Computed values

According to GGA-PBE, FeS (P63/mmc) has a density of 5.958 g/cm3, an average nearest-neighbor distance ⟨dNN⟩ of 2.307 Å, an a-axis lattice constant of 3.332 Å, a unit cell dimension c of 5.095 Å and a mean distance between the sulfur site and the 6 closest atoms of 2.307 Å. Experimentally, it has a = 3.43, c = 5.68 Å (diffraction). Experimentally, FeS (P-62c) has a density of 4.84 g/cm³ (given as specific gravity).
At the GGA-PBEsol level, bct Sn (I4/mmm) shows a density of 7.537 g/cm3, an average nearest-neighbor distance ⟨dNN⟩ of 3.255 Å and a mean distance between the tin site and the 8 closest atoms of 3.255 Å. As measured, Sn (β (white, body-centred tetragonal), I41/amd) has a density of 7.29 g/cm³.
At the GGA-PBEsol level, SnSiO4 (P-6m2) shows a density of 2.602 g/cm3, an average nearest-neighbor distance ⟨dNN⟩ of 1.688 Å, an a-axis lattice constant of 5.752 Å, a unit cell dimension c of 9.391 Å and a mean distance between the tin site and the 4 closest atoms of 1.908 Å.
At the GGA-PBEsol level, NbZrPb2O6 (R3m) shows a density of 8.340 g/cm3, an average nearest-neighbor distance ⟨dNN⟩ of 2.131 Å, an a-axis lattice constant of 5.776 Å, a unit cell dimension c of 14.36 Å and a mean distance between the niobium site and the 6 closest atoms of 2.011 Å.
According to GGA-PBE, omega-Zr (P6/mmm) has a density of 6.551 g/cm3, an average nearest-neighbor distance ⟨dNN⟩ of 2.991 Å, an a-axis lattice constant of 5.043 Å, a unit cell dimension c of 3.149 Å and a Zr-site bond distance averaged over the first neighbor shell of 3.217 Å. In experiments on Zr (P6/mmm), the density is 6.59 g/cm³ (ω) and a = 5.036, c = 3.109 Å (ω (hexagonal), metastable after pressure release).
At the GGA-PBE level, SnPb3O (Pm-3m) shows a density of 9.523 g/cm3, an average nearest-neighbor distance ⟨dNN⟩ of 2.756 Å, an a-axis lattice constant of 5.090 Å and a mean distance between the lead site and the 2 closest atoms of 2.545 Å.
According to GGA-PBEsol, NbW2Ta (F-43m) has a density of 16.19 g/cm3, an average nearest-neighbor distance ⟨dNN⟩ of 2.775 Å, an a-axis lattice constant of 6.408 Å and a mean distance between the niobium site and the 8 closest atoms of 2.775 Å.
According to GGA-PBEsol, Zn2Hg2Sb2BrCl (P3m1) has a density of 6.138 g/cm3, an average nearest-neighbor distance ⟨dNN⟩ of 2.600 Å, an a-axis lattice constant of 4.430 Å, a unit cell dimension c of 14.18 Å and a mean distance between the antimony site and the 4 closest atoms of 2.609 Å.